{"compound": "tetragonal Zr₂Hg₃In₃", "space_group": "P4mm, no. 99", "method": "r2SCAN+rVV10", "magnetization M [μB per atom]": 0.00}
{"compound": "monoclinic Pr₃Re₂O₁₀", "space_group": "C2/m, no. 12", "method": "r2SCAN+rVV10", "theoretical density [g cm⁻³]": 8.19, "energy relative to competing phases [meV per atom]": -22}
{"compound": "monoclinic HfZr₄O(301) slab", "space_group": "C2/c, no. 15", "method": "r2SCAN", "workfunction [eV]": 3.12}
{"compound": "zircon-type LuVO₄", "space_group": "I4₁/amd, no. 141", "method": "HSE06", "cell volume per atom [Å3/atom]": 12.8, "observed": "volume = 12.80 Å³/atom (298 K, diffraction)"}
{"compound": "orthorhombic Sc₃₆Ru₂₄Zn₁₂C", "space_group": "Fmm2, no. 42", "system": "without spin polarization", "method": "r2SCAN", "theoretical density [g cm⁻³]": 6.48, "E_coh per atom [eV atom⁻¹]": 4.96, "density of states at the Fermi energy [per eV per atom]": 0.559}
{"compound": "hexagonal Ti₂Sn", "space_group": "P6₃/mmc, no. 194", "method": "PBEsol", "area-weighted mean surface energy from the Wulff construction [J/m2]": 1.646, "surface area fraction of the dominant form on the equilibrium crystal shape [%]": 48, "Wulff shape flatness": 1, "elongation of the equilibrium crystal shape": 1.05, "sphericity of the Wulff shape": 0.94, "energy of formation of a 5 nm nanocrystal [eV atom⁻¹]": -0.155}
{"compound": "tetragonal ZrPtGe₂", "space_group": "P4/nmm, no. 129", "method": "r2SCAN", "theoretical density [g cm⁻³]": 10.30, "energy relative to competing phases [meV per atom]": 188, "E_coh per atom [eV atom⁻¹]": 5.44, "density of states at the Fermi energy [per eV per atom]": 0.47}
{"compound": "tetragonal LuBi₂O₄Cl", "space_group": "P4/mmm, no. 123", "method": "DD-r2SCANH with spin-orbit coupling", "smallest vertical gap relative to the band gap Eg, both from DD-r2SCANH [eV]": 0.27}
{"compound": "tetragonal Ti₂Cu", "space_group": "I4/mmm, no. 139", "method": "r2SCAN", "computed band gap Eg [eV]": 0.00}
{"compound": "Ba2CdSe3", "space_group": "Pnma", "method": "r2SCAN", "theoretical density [g cm⁻³]": 5.45, "energy relative to competing phases [meV per atom]": -16, "E_coh per atom [eV atom⁻¹]": 3.98}
{"compound": "orthorhombic Zn₂BeO₃", "space_group": "Imm2, no. 44", "method": "r2SCAN, averaged at 300 K, over all directions", "average hole effective mass [mₑ]": 1.31}
{"compound": "Bi2O3", "space_group": "Pccn", "system": "(110) surface", "method": "r2SCAN", "surface energy per unit area [J/m2]": 0.20}
{"compound": "Fe4Ir", "space_group": "I4/m", "method": "r2SCAN", "remark": "40% if the elements aren't told apart", "surface area fraction of the dominant form on the equilibrium crystal shape [%]": 28}
{"compound": "inverse spinel NiFe2O4", "space_group": "Imma", "method": "r2SCAN+U+rVV10 (on a learned potential's structures, which DFT didn't relax again where its forces were small, with any size correction from that potential's own relaxations)", "remark": "here with no correction for the supercell's size", "Em(V_O) along the lowest-barrier path [eV]": 0.91}
{"compound": "orthorhombic TiTa₂B₄(112) slab", "space_group": "Immm, no. 71", "method": "r2SCAN", "remark": "on (112), next to Ta", "r2SCAN E_act for H₂_ads dissociation [eV]": 0.09, "DFT-r2SCAN energy of side-by-side H₂ dissociation products [eV]": -1.16, "energy of the H₂ dissociation transition state with the r2SCAN functional [eV]": -0.40}
{"compound": "orthorhombic ZrFeSi(101) slab", "space_group": "Pnma, no. 62", "method": "r2SCAN", "remark": "on (101), next to Zr", "r2SCAN E_act for H₂_ads dissociation [eV]": 0.02, "energy of the H₂ dissociation transition state with the r2SCAN functional [eV]": -0.33}
{"compound": "La3Co2B2N3", "space_group": "I4/mmm", "system": "neutral N vacancy", "method": "r2SCAN", "vacancy-induced Δμ_tot [μ_B]": 0.98}
{"compound": "rhombohedral CsPrSe₂", "space_group": "R3̄m, no. 166", "method": "r2SCAN+rVV10", "theoretical density [g cm⁻³]": 5.14, "energy relative to competing phases [meV per atom]": -121}
{"compound": "rhombohedral Hf₁₂TiN₇", "space_group": "R3̄, no. 148", "method": "r2SCAN", "remark": "the magnetic order is undecided", "maximum local magnetic moment [μ_B]": 0.56, "magnetic polarization J [T]": 0.00, "magnitude of the spin polarization at the Fermi level [%]": 0.00, "min(E_non-FM) − EFM [meV per magnetic atom]": -3.7}
{"compound": "trigonal SrGe₄O₉", "space_group": "P321, no. 150", "method": "HSE06", "cell volume per atom [Å3/atom]": 12.8, "observed": "volume = 12.60 Å³/atom (293 K, diffraction)"}
{"compound": "monoclinic Sr₃MgZr₄(AsO₄)₈", "space_group": "Cm, no. 8", "system": "without spin polarization", "method": "r2SCANh", "enthalpy of formation [eV atom⁻¹]": -2.34}
{"compound": "WC-type ZrS", "method": "r2SCAN", "theoretical density [g cm⁻³]": 5.72, "energy relative to competing phases [meV per atom]": -196, "E_coh per atom [eV atom⁻¹]": 6.18, "density of states at the Fermi energy [per eV per atom]": 0.07}
{"compound": "rhombohedral Ce₃Rh₄(022̄1) slab", "space_group": "R3̄, no. 148", "method": "r2SCAN", "surface energy per unit area [J/m2]": 1.25}
{"compound": "orthorhombic Sr₃CdO₄(201) slab", "space_group": "Cmmm, no. 65", "method": "r2SCAN+rVV10", "EA (semi-local DFT) [eV]": 1.48, "ionisation energy I at the semilocal level [eV]": 4.20}